Computed values

* CsRbSn2I6 in P4/mmm: LAK calculated band gap 0.7 eV [measured: Cs0.5Rb0.5SnI3 (alloy, Pnma): band gap = 1.5 eV (film, photoluminescence peak)]